DFT results

crystal  symmetry  system  theory  remark  result  lab value
gallium  Cmcm  -  CHGNet 0.3.0 (machine-learned potential)  doubtful: it relaxed to a cell whose proportions differ from the given one's by over 8%  volume 19.9 Å³ per atom  volume = 18.68 Å³/atom (257 K, diffraction)
3R-molybdenum diselenide  -  ε = +1.5% along [1-100], all other strain components zero  HSE06+D3  -  computed lowest direct band-gap energy E$_{dir}$ 1.904 eV; E$_{strain}$ 2.486 meV per atom; applied uniaxial stress (σ > 0 for tension) 2.794 GPa  unstrained MoSe2 (P63/mmc): smallest direct gap = 1.42 eV (bulk)
Be$_{2}$SnPbSb$_{4}$  I-4  -  PBEsol+D3(BJ)  -  computed band gap E$_{g}$ 0.00 eV  -
W$_{2}$Zr$_{2}$S$_{7}$Se  P3m1  -  r2SCAN+D3(BJ)  -  density of states within about 0.4 eV of the Fermi energy 0.257 states/eV per atom  -
Ba$_{2}$Ta$_{2}$O$_{7}$  Imma  -  GW (G0W0 from HSE06)  -  computed lowest direct band-gap energy E$_{dir}$ 5.253 eV  -
LaGaAl  P-6m2  -  WC  -  C$_{13}$ 42.00 GPa; C$_{33}$ 83.20 GPa; C$_{44}$ 56.08 GPa; polycrystalline Poisson's ratio ν (Hill average) 0.207; v$_{L}$ (polycrystal) 4.983 km s⁻¹; polycrystalline transverse sound velocity 3.028 km s⁻¹  -
PbGe$_{3}$Si$_{8}$  P3m1  -  PET-OMAD-S (machine-learned potential)  -  C$_{44}$ 33.43 GPa; polycrystalline Poisson's ratio ν (Hill average) 0.275; v$_{L}$ (polycrystal) 5.526 km s⁻¹; polycrystalline transverse sound velocity 3.079 km s⁻¹; Θ$_{D}$ (elastic) 364.4 K  -
Mg3ZnO4  Pmmm  -1% uniaxial strain along [010]  PBEsol  -  computed lowest direct band-gap energy E$_{dir}$ 3.506 eV  -
CuSnBi  F-43m  -  PBEsol  without LO-TO splitting  highest optical phonon frequency at Γ 113 cm-1  -
Ru$_{2}$Co$_{2}$Ni  P2/m  under biaxial strain of -2% in the (001) plane  rev-vdW-DF2  -  density of states within about 0.2 eV of the Fermi energy 1.288 states/eV per atom; degree of spin polarisation around E$_{F}$ -26.87 %; maximum site-projected spin moment 1.690 μB  -
NaO  P63/mmc  -  LC-ωPBE  -  computed lowest direct band-gap energy E$_{dir}$ 9.717 eV  -
CoCuSn2  P-3m1  -  PET-OMat-S (machine-learned potential)  -  C$_{44}$ 51.63 GPa; polycrystalline Poisson's ratio ν (Hill average) 0.336; v$_{L}$ (polycrystal) 4.158 km s⁻¹; polycrystalline transverse sound velocity 2.065 km s⁻¹; Θ$_{D}$ (elastic) 262.8 K  -
In$_{5}$GaTe$_{4}$  C2/m  -  r2SCAN  -  ΔH$_{f}$ -0.31 eV atom⁻¹  -
Sc5N4  R-3m  -  optB88-vdW  doubtful: it includes the strain energy of another functional's geometry  ΔH$_{f}$ -2.03 eV atom⁻¹  -
C49 HfSi2  Cmcm  +0.5% biaxial strain in the (010) plane  PBEsol  -  minimum optical phonon frequency ω$_{min}$ at the Γ point (imaginary modes negative) 113.3 cm-1  -
NaCd$_{2}$InSe$_{4}$  I-42m  -  PBEsol  -  m$_{e}$* 0.11 m_0  -